DFT results

rev-vdW-DF2 gives Pd3In(0001) surface (space group P63/mmc) (20.4 Å thick layer) a work function of 5.11 eV.
r2SCAN meta-GGA predicts that the (11-20) surface of Y2PtTe (space group R3m) (8.3 Å film) has a work function of 3.38 eV.
DFT-LDA predicts that NbGa(001) surface (space group I41/amd) (19.7 Å thick layer) has a work function of 4.11 eV.
HSE06 hybrid DFT gives the (001) surface of AuCu2 (space group I41/amd) (5.7 Å film) (remark: doubtful: the k-mesh, or the interpolation on it, may be too coarse) a work function of 4.58 eV.
MGGAC gives Sc3SnO(100) surface (space group P4/mbm) (12.3 Å thick layer) a work function of 2.75 eV.
HSE06 hybrid DFT gives Nb4AuAlC2(11-20) surface (space group P-6m2) (4.7 Å thick layer) a work function of 3.78 eV.
HSE06 hybrid DFT gives HfRuNiSi2(100) surface (space group I-4m2) (3.8 Å thick layer) (remark: doubtful) a work function of 4.25 eV.
r2SCAN meta-GGA predicts that Co2Pt2Ni5(001) surface (space group C2/m) (10.8 Å thick layer) has a work function of 5.01 eV.
DFT (PBEsol) gives CaAgGa4(110) surface (space group C2/m) (10.2 Å thick layer) (remark: doubtful: the cells may differ in a second way, such as a distortion that only some of them made, so their differences needn't come from the stated change) a work function of 4.13 eV.
HSEsol gives Ag6InAl(11-20) surface (space group R-3) (11.5 Å thick layer) a work function of 4.16 eV.
r2SCAN meta-GGA predicts that HfZrSbAs(11-20) surface (space group P-3m1) (7.7 Å thick layer) has a work function of 4.10 eV.
BEEF-vdW gives AuSb(110) surface (space group Fm-3m) (6.0 Å thick layer) (remark: doubtful) a work function of 4.71 eV.
HSE06 hybrid DFT gives a 2D form of GeS (space group P3m1) (number of layers: 5) (remark: doubtful) a work function of 6.44 eV. In the lab, GeS (Pnma) shows a work function of 5.32 eV (photoemission).
DFT (PBEsol) gives Ir3InAl2(110) surface (space group P4/mmm) (6.3 Å thick layer) a work function of 4.95 eV.
optB86b-vdW predicts that NiAuSnSb(11-20) surface (space group P3m1) (6.2 Å thick layer) has a work function of 4.75 eV.
DFT (PBEsol) gives CaMg5Y4(110) surface (space group P4/mmm) (10.7 Å thick layer) a work function of 3.53 eV.
MS-PBEl predicts that VMn2Co(110) surface (space group Fm-3m) (6.0 Å thick layer) (remark: doubtful) has a work function of 4.41 eV.
HSE06 hybrid DFT gives TaW3N4(11-20) surface (space group P-6m2) (4.3 Å thick layer) a work function of 4.04 eV.
r2SCAN meta-GGA predicts that MnCo4Ni4(100) surface (space group I4/mmm) (14.8 Å thick layer) has a work function of 4.37 eV.
DFT (PBEsol) gives MgYPd(10-10) surface (space group P-62m) (6.4 Å thick layer) a work function of 3.21 eV.
DFT (PBEsol) gives Sr2LaRh(11-20) surface (space group R3m) (4.1 Å thick layer) (remark: doubtful: the cells may differ in a second way, such as a distortion that only some of them made, so their differences needn't come from the stated change) a work function of 2.51 eV.
DFT-LDA gives IrCoGa2(110) surface (space group P4/mmm) (4.2 Å thick layer) a work function of 5.07 eV.
HSE06 hybrid DFT gives MoRh4(110) surface (space group I4/m) (8.5 Å thick layer) a work function of 4.47 eV.
N12 predicts that a (0001)-oriented slab of Zr2CuZn6 (approximately 11 Å thick, indexed in the ordered unit cell, with Hg on the outermost Zn sites) has a work function of 4.17 eV.